Computed values

| Compound | Symmetry | Case | Theory | Remark | Result | observed |
|---|---|---|---|---|---|---|
| CuZn2AlS4 | I-42m | - | r2SCAN+rVV10 | - | elongation of the Wulff shape 1.08; Wulff shape flatness 1; relative area of the most exposed facet family in the Wulff construction 44 %; Wulff-averaged surface energy 0.787 J m-2; formation energy of a 5-nanometer particle -0.858 eV/atom; equilibrium morphology sphericity 0.93 | - |
| Cd31MoSe32 | Pm-3m | - | r2SCAN meta-GGA | - | shear elastic modulus 33 GPa; tensile modulus 84 GPa | - |
| Ca5Ga6O14 | Cmc2_1 | interstitial Fe | the study of a defect (r2SCAN, against HSE06's band edges) | - | energy of formation of the defect with the Fermi energy at the gap centre, in the growth limit that favours it 1.18 eV; interstitial formation energy at mid-gap (elemental reference) 1.18 eV | - |
| Cu2Al2Te3Se(101) surface | C2 | - | the study of adsorption in HSE06+D4 (starting from r2SCAN+rVV10's structures) | - | C adsorption energy (HSE06+D4) 4.51 eV | - |
| Ti5N4 | C2/m | (31-2) surface | r2SCAN meta-GGA | - | E_vac − E_F 2.9 eV | - |
| LaMg6Ga2(111) surface | P4/mmm | - | r2SCAN meta-GGA | - | specific surface energy 0.9 J m-2 | - |
| Pd2AgAl(111) surface | Fm-3m | - | r2SCAN meta-GGA | - | specific surface energy 1.4 J m-2 | - |
| LaAuGe(10-12) surface | P6_3mc | - | r2SCAN meta-GGA | - | ΔE_ads of undissociated NH3 at the r²SCAN level -0.94 eV | - |
| baddeleyite (ZrO2) | - | Sc replacing Zr | the study of a defect (r2SCAN, against HSE06's band edges, with one trapped carrier's self-interaction removed) | - | energy of formation of the defect with the Fermi energy at the gap centre, in the growth limit that favours it -0.03 eV | - |
| BaCa2(AsO4)2 | R-3 | - | r2SCAN meta-GGA | - | shear elastic modulus 38 GPa; tensile modulus 99 GPa | - |
| PbPtSe | P213 | - | a search for surface states (r2SCAN, from the crystal's gap and with no slab) | with no slab calculated | theoretical surface electronic gap from a semilocal exchange-correlation functional 0.00 eV | - |
| PdIn16Nb15O48 | P1 | - | r2SCAN+rVV10 | - | formation energy from the elements -2.2 eV/atom | - |
| delta-TaN | Fm-3m | - | r2SCAN, harmonic | - | lowest zone-centre optical mode frequency calculated with r2SCAN (negative if imaginary) 395 cm-1; max. phonon frequency at q = 0 (r2SCAN, without NAC) 395 cm-1; lowest wavenumber of the cell-doubling phonons calculated with r2SCAN (negative if imaginary) -313 cm-1; r2SCAN most negative phonon frequency (0 if no imaginary modes) -313 cm-1; maximum phonon wavenumber at the r2SCAN level 597 cm-1 | - |
| CuGaTeSe | I2_12_12_1 | - | r2SCAN+rVV10 | - | shear elastic modulus 29 GPa; tensile modulus 77 GPa | - |
| Al4C2SeS | I-4 | - | r2SCAN, without spin-orbit coupling, averaged at 300 K, over all directions | - | average hole effective mass 0.81 m_e | - |
| CuIn2AsTe2 | I-4m2 | - | r2SCAN meta-GGA | - | volume 30 Å³/atom | - |
| Cd2SnO4 | Pbam | - | HSE06 hybrid DFT | - | theoretical band gap E_g 2.0 eV | - |
| V5Si | Cmmm | - | DFT (PBEsol) | - | net spin moment 0.0 μB/atom | - |
| ZnIn2SnP4 | I-4 | - | r2SCAN+rVV10 | - | shear elastic modulus 38 GPa; tensile modulus 98 GPa | - |
| Cd2FeI6 | P-31m | - | r2SCAN+rVV10 | - | compression modulus 20 GPa | - |
| Mg6Pt | Cmcm | - | r2SCAN meta-GGA | - | volume 20 Å³/atom | - |
| Ca2Pd9As3 | C2/c | interstitial Co | r2SCAN meta-GGA | - | effective volume of one added cobalt atom 14.2 Å^3; ΔM_tot of the cell on adding one Co atom 1.92 μ_B | - |
| Ag2Se | Pnma | - | HSE06 hybrid DFT | - | volume 21 Å³/atom | Ag2Se (P212121): volume = 19.86 Å³/atom (290 K, diffraction) |
| PbSc2O2 | I4/mmm | - | r2SCAN meta-GGA | - | compression modulus 75 GPa | - |
| MgCd3Te4 | P-43m | (110) surface, against: water | r2SCAN+rVV10 | - | ionization energy (IE) calculated with a semilocal XC functional 5.71 eV; semi-local DFT electron affinity (EA) 4.09 eV | - |
| Mn2FeTaO6 | R3 | - | r2SCAN+U | - | highest magnetic moment on any atom 4.15 μ_B; magnetisation μ_0M 0.51 T; energy change from FM to the most stable non-FM ordering -114 meV per magnetic atom | - |
| ordered Cd0.25Zn0.75S | P-43m | - | r2SCAN meta-GGA | - | density 4.34 g/cc; energy above the convex hull of competing phases 18 meV atom⁻¹; atomization energy per atom 3.07 eV/atom | - |
| D022 TiAl3 | I4/mmm | interstitial Ag | r2SCAN meta-GGA | - | effective volume of one added silver atom 25.4 Å^3; ΔM_tot of the cell on adding one Ag atom 0.00 μ_B | - |
| Ag2HgGeS4 | Pc | - | r2SCAN meta-GGA | - | density 5.53 g/cc; energy above the convex hull of competing phases -9 meV atom⁻¹; atomization energy per atom 3.02 eV/atom | Ag2HgGeS4 (orthorhombic): density = 5.629 g/cm³ (X-ray density) |
| SrMg6Zn2 | P4/mmm | - | r2SCAN+rVV10 | - | compression modulus 41 GPa | - |
| La3Pt4Zn7(123) surface | Immm | - | r2SCAN meta-GGA | - | E_vac − E_F 3.4 eV | - |
| ordered CdSe0.8S0.2 | P3m1 | As replacing Se | the study of a defect (r2SCAN+rVV10, against HSE06's band edges, with one trapped carrier's self-interaction removed) | - | energy of formation of the defect with the Fermi energy at the gap centre, in the growth limit that favours it 1.03 eV | - |